[rev-vdW-DF2] ordered Hf0.5Ti0.5Si2 (Amm2, orthorhombic), neutral Hf on the Ti site, pure-element reservoirs, 30-atom supercell (remark: doubtful: it includes the strain energy of another functional's geometry): E_f = -0.08 eV
[SevenNet-l3i5+D3(BJ) (machine-learned potential)] ordered CdI1.5Cl0.5 (R-3m, rhombohedral): average volume per atom = 33.6 Å³/atom
[PET-OMAD-S (machine-learned potential)] w-BN, (10-10)-oriented surface, 13.2 Å thin film: surface energy σ = 2.28 J/m2
[PET-MAD-S 1.6 (machine-learned potential)] Al2AuCu (P21/m, monoclinic) (remark: without LO-TO splitting): highest phonon wavenumber at q = 0 (without LO–TO splitting) = 346 cm-1
[PBEsol] Sb4Sr3Zn4 (C2/m, monoclinic), neutral vacant Sr site (17-fold site), calculated in a cell of 33 atoms: mean radial shift ⟨Δr⟩ of the defect's first neighbours (negative if inward) = -0.070 Å, largest atomic shift in the host crystal = 0.361 Å
[PBE] ordered Ta0.25Nb0.75N (P-6m2, hexagonal), W-for-Ta substitution, on 1 of 4 sublattice sites: density of electronic states g(E) within roughly 0.4 eV on either side of the Fermi level = 0.093 states/eV per atom
[PBEsol] NiRu (R-3m, rhombohedral), (11-20)-oriented surface, 7.8 Å thin film: workfunction = 4.65 eV
[r2SCAN] In2SbBi, Sn substituting for Bi (site 2 of 3) in a sheet, 1 in 6 (remark: doubtful: it includes the strain energy of another functional's geometry): substitution energy E_sub = 0.69 eV
[vdW-DF-C09] CdGeI4 (Pm, monoclinic), two-dimensional crystal, layer number N = 1: electron affinity χ = 3.95 eV
[PBE] C40 NbSi2 (P6422, hexagonal): average volume per atom = 14.7 Å³/atom [lab value: volume = 14.60 Å³/atom (diffraction)]
[r2SCAN] FeNi (C2/m, monoclinic), (100)-oriented surface, 4.1 Å thin film: density of electronic states g(E) within roughly 0.2 eV on either side of the Fermi level = 1.090 states/eV per atom, spin polarisation near the Fermi level = -71.83 %
[HSEsol] BGaInP3 (P3m1, trigonal), (11-20)-oriented surface, 5.6 Å thin film: electron affinity χ = 4.83 eV
[MACE-MPA-0 (machine-learned potential)] GeN4Si2 (Cc, monoclinic), neutral vacant N site (site 3 of 4), pure-element reservoirs, 28-atom supercell: E_f = 4.29 eV
[PBEsol] PtNi2Si6 (P-3m1): density of electronic states g(E) within roughly 0.2 eV on either side of the Fermi level = 0.307 states/eV per atom
[PBE] HgCd2S2Se (P3m1), (11-20) surface, 6.4 Å film: IP = 5.69 eV
[PET-OMAD-S (machine-learned potential)] ordered Rh2Sb0.5As0.5 (R-3m, rhombohedral): elastic constant C44 = 70.92 GPa
[PBEsol] LiAlH4 (P-43m), (110) surface, 8.5 Å film: vertical distance between the film's topmost and bottommost nuclei = 8.266 Å, min. internuclear distance = 1.606 Å
[PBE+D3(BJ)] SSeW (P-6m2, hexagonal), neutral Se on the W site (next to 3 S and 3 Se), calculated in a cell of 36 atoms: mean radial shift ⟨Δr⟩ of the defect's first neighbours (negative if inward) = 0.119 Å, largest atomic shift in the host crystal = 0.195 Å
[PBE] MgO3Sn2 (P21/m, monoclinic), (010)-oriented surface, 6.0 Å thin film: surface energy σ = 0.57 J/m2
[MACE-MPA-0 (machine-learned potential)] GaTi2 (P63/mmc, hexagonal), neutral vacant Ti site (14-fold site), Ti-rich limit, 36-atom supercell: E_f = 1.77 eV
[PET-OMat-S (machine-learned potential)] N5Nb2Ti3 (Immm, orthorhombic), (001)-oriented surface, 22.8 Å thin film: surface energy σ = 2.15 J/m2
[PBEsol] O3-CoNaO2, neutral H interstitial, calculated in a cell of 28 atoms: largest atomic shift in the host crystal = 0.356 Å
[PBE] H2Sr (Fm-3m, cubic), (111)-oriented surface, 13.5 Å thin film: vertical distance between the film's topmost and bottommost nuclei = 11.76 Å, min. internuclear distance = 2.501 Å
[PBE] CSi3 (P3m1, trigonal), (11-20)-oriented surface, 6.8 Å thin film: surface energy σ = 0.63 J/m2